First-principles data

## alpha-Mg2V2O7 [P21/c]
N12 results
volume: 11.5 Å³ per atom
measured: volume = 11.74 Å³/atom (diffraction)

## In$_3$AlP$_3$As [Cm]
PBEsol results
volume: 24.6 Å³ per atom

## Nb5C4N [R-3m], at 2.5 GPa
r²SCAN results
volume: 11.1 Å³ per atom

## S$_8$O [Pca2$_1$], under 8 GPa pressure
r2SCAN+D3(BJ) results
volume: 17.6 Å³ per atom
measured: S8O (Pca21) at ambient pressure: volume = 23.66 Å³/atom (diffraction)